{"formula": "AlSb", "sg": "Pa-3, #205", "xc": "WC", "remark": "doubtful: it includes the strain energy of another functional's geometry", "ΔE relative to P1 [meV/atom]": -128.3}
{"formula": "cubic SrTiO3", "sg": "Pm-3m", "case": "-4.5% biaxial strain in the (111) plane", "xc": "DFT-PBE", "volume [Å^3/atom]": 12, "lab value": "unstrained SrTiO3 (Pm-3m): volume = 11.85 Å³/atom (diffraction)"}
{"formula": "SbSeI", "sg": "Pnma, #62", "case": "+1% axial strain along [100] at fixed cross-section", "xc": "PBEsol+D3(BJ)", "computed direct band gap [eV]": 1.320}
{"formula": "MnTiO2Br2", "sg": "Pmm2", "case": "+2% uniaxial strain along [100], other dimensions held", "xc": "DFT (LDA)", "largest single-site spin moment (m_max) [μ_B]": 4.575, "E_strained − E_unstrained [meV/atom]": 3.268, "uniaxial stress σ (positive in tension) [GPa]": 2.941}
{"formula": "BaPbTi2O6", "sg": "Cm, #8", "xc": "DFT-PBEsol", "remark": "doubtful: it relaxed to a cell whose proportions differ from the given one's by over 8%", "formation energy [eV atom⁻¹]": -2.8}
{"formula": "SnSi2O6", "sg": "C2, #5", "case": "8 GPa", "xc": "AM05", "remark": "doubtful", "mh* (harmonic average over directions) [m_0]": 2.931}
{"formula": "TiMoCN", "sg": "P3m1", "case": "-0.5% uniaxial strain along [0001]", "xc": "DFT-PBEsol", "volume [Å^3/atom]": 10}
{"formula": "HgS", "sg": "F-43m, #216", "case": "using the HgSe cell parameters", "xc": "SCAN", "computed bandgap [eV]": 0.0, "lab value": "HgS (F-43m): optical gap = 0.54 eV (film, absorption edge from transmission and reflection)"}
{"formula": "CrAsS4", "case": "2D sheet, isotropic in-plane strain of +0.75%", "xc": "DFT-PBE", "remark": "not the ground state", "largest single-site spin moment (m_max) [μ_B]": 3.146}
{"formula": "Rh2NiAgAl12", "sg": "I4/mmm, #139", "case": "6 GPa", "xc": "MACE-MPA-0 (machine-learned potential)", "volume [Å^3/atom]": 15}
{"formula": "Pt5CoAl6", "sg": "Cmmm", "xc": "DFT-PBEsol", "density of states within about 0.4 eV of the Fermi energy [states/eV per atom]": 0.427, "degree of spin polarisation around EF [%]": -9.20, "largest single-site spin moment (m_max) [μ_B]": 0.708}
{"formula": "ordered Cd0.5Zn0.5Te", "sg": "P3m1, #156", "xc": "DFT-PBE", "volume [Å^3/atom]": 33}
{"formula": "Zn2HfSiO6", "sg": "R3, #146", "xc": "DFT-PBE", "CBM effective mass [m_0]": 0.36}
{"formula": "ordered Mg0.2Hg0.8S", "sg": "I-4m2, #119", "case": "using the CdHg4S5 cell parameters", "xc": "DFT-r2SCAN", "elastic constant C33 [GPa]": 63.57, "elastic constant C44 [GPa]": 25.07, "Poisson's ratio (Hill)": 0.357, "polycrystalline longitudinal sound velocity [km/s]": 3.443, "speed of sound (shear waves, polycrystal) [km/s]": 1.625, "Debye temperature ΘD from the average sound velocity [K]": 184.1}
{"formula": "zinc blende AlAs", "case": "-1% (001) biaxial strain", "xc": "PBE+D3", "volume [Å^3/atom]": 23, "lab value": "unstrained AlAs (F-43m): volume = 22.67 Å³/atom (diffraction)"}
{"formula": "Al2Ir", "sg": "P4/mmm", "xc": "WC", "density of states within about 0.4 eV of the Fermi energy [states/eV per atom]": 0.334}
{"formula": "TiB2", "sg": "P6/mmm, #191", "case": "16 GPa", "xc": "MS2", "volume [Å^3/atom]": 8, "lab value": "TiB2 (P6/mmm) at ambient pressure: volume = 8.59 Å³/atom (diffraction)"}
{"formula": "WMn", "sg": "Cmmm, #65", "xc": "DFT-PBE", "density [g/cc]": 14.26, "mean distance to the closest neighbouring atom [Å]": 2.584, "unit-cell parameter a [Å]": 3.138, "cell length b [Å]": 4.317, "cell parameter along the c axis [Å]": 4.106, "average distance from the W site to its 14 nearest neighbors [Å]": 2.800}
{"formula": "ZrSiO4", "sg": "P4/mmm, #123", "xc": "DFT-PBEsol", "density [g/cc]": 5.361, "mean distance to the closest neighbouring atom [Å]": 2.061, "unit-cell parameter a [Å]": 3.408, "cell parameter along the c axis [Å]": 4.890, "average distance from the Si site to its 8 nearest neighbors [Å]": 2.043, "lab value": "ZrSiO4 (phase not stated): density = 4.65 g/cm³"}
{"formula": "TiWO5", "sg": "I4mm, #107", "xc": "DFT-PBE", "volume [Å^3/atom]": 18}
{"formula": "GeBrI", "case": "2D sheet", "xc": "DFT-PBEsol", "remark": "without LO-TO splitting", "ω_max(Γ) [cm-1]": 201}
{"formula": "FeTaO4", "sg": "Cmm2, #35", "xc": "DFT (LDA)", "remark": "not the ground state", "total magnetic moment per atom [μB/atom]": 0.6}
{"formula": "TaNb2C3", "sg": "P-6m2, #187", "xc": "DFT-PBE", "density of states within about 0.2 eV of the Fermi energy [states/eV per atom]": 0.807}
{"formula": "CdZnSe2", "sg": "R3m", "xc": "DFT-PBEsol", "computed bandgap [eV]": 0.6, "lab value": "CdZnSe2 (alloy, F-43m): band gap = 2.1 eV (experimental value quoted from Adachi's 2009 compilation)"}